Mo3Co3Ru2 (Pmm2) was studied in SevenNet-l3i5 (machine-learned potential), where its volume equals 13.7 Å³/atom.
Ga6InN7 (R3m, #160) was studied in PET-OMAD-S+D3(BJ) (machine-learned potential), where its volume equals 11.7 Å³/atom.
Within HSE06, β-cesium lead bromide ([100] axis strained uniaxially by -2%) is found to have a volume of 41.0 Å³/atom. Measurements on unstrained CsPbBr3 (Pnma) find a volume of 39.66 Å³/atom (293 K, diffraction).
Within PBEsol, AgRh3La2 (R-3m, #166) is found to have a volume of 18.8 Å³/atom.
Within PET-OMAD-S+D3(BJ) (machine-learned potential), C6H16B2Cl4N2 (P-1, #2) is found to have a volume of 9.4 Å³/atom.
Mo3V2Nb4 (P-3m1, #164) (under biaxial strain of -1% in the (0001) plane) was studied in r2SCAN, where its volume equals 16.0 Å³/atom.
Within PBEsol, GaCoFeZr (F-43m, #216) is found to have a volume of 13.2 Å³/atom.
scandium aluminate (P63/mmc, #194) was studied in MACE-MPA-0 (machine-learned potential), where its volume equals 11.3 Å³/atom. Experimentally, ScAlO3 (Pnma) has a volume of 9.30 Å³/atom (293 K, diffraction).
SiGe (P3m1, #156) was studied in LDA, where its volume equals 20.6 Å³/atom.
V4ZnC2As (P-6m2) was studied in PET-OMat-S (machine-learned potential), where its volume equals 12.1 Å³/atom.
Ni5Lu (P6/mmm, #191) was studied in r2SCAN, where its volume equals 13.0 Å³/atom. When Ni5Lu (P6/mmm) is measured, the volume is 13.39 Å³/atom (diffraction).
Cr8Co (I4/mmm) (+3% biaxial strain in the (001) plane) was studied in PBEsol, where its volume equals 11.5 Å³/atom.
Within PBEsol, AlCdAgTe3 (Cm, #8) is found to have a volume of 31.4 Å³/atom.
Within r2SCAN, Pt2SnHfS8 (C2/m, #12) is found to have a volume of 21.7 Å³/atom.
LiGeBiSe3 (Cm, #8) was studied in PBEsol, where its volume equals 23.0 Å³/atom.
Within PET-OMat-S+D3(BJ) (machine-learned potential), Mg3Sr2BaO6 (C2, #5) is found to have a volume of 15.9 Å³/atom.
TaPt3TeSe7 (Pm, #6) was studied in HSE06+D3(BJ), where its volume equals 20.7 Å³/atom.
SrO2 (I4/mmm) (-1% uniaxial strain along [100]) was studied in r2SCAN+SOC, where its volume equals 13.9 Å³/atom. Experimentally, unstrained SrO2 (I4/mmm) has a volume of 13.76 Å³/atom (diffraction).
Within r2SCAN, CoTi2 (I4/mmm, #139) is found to have a volume of 14.5 Å³/atom. In experiments on CoTi2 (Fd-3m), the volume is 12.70 Å³/atom (diffraction).
Al2In3PSb4 (C2, #5) (under biaxial strain of +3% in the (001) plane) was studied in PET-OMAD-S (machine-learned potential), where its volume equals 31.0 Å³/atom.
AlTi2O5 (Cmcm, #63) was studied in MACE-MPA-0 (machine-learned potential), where its volume equals 11.1 Å³/atom.
Within SevenNet-0 (machine-learned potential), InMoTiC (P63mc, #186) is found to have a volume of 15.0 Å³/atom.
Within HSE03, NiAs-type beryllium telluride (P63/mmc, #194) (5 GPa) is found to have a volume of 17.9 Å³/atom.
Within PET-OMAD-S (machine-learned potential), NiHfGe2 (Pmn21, #31) (under biaxial strain of +3% in the (100) plane) is found to have a volume of 16.2 Å³/atom.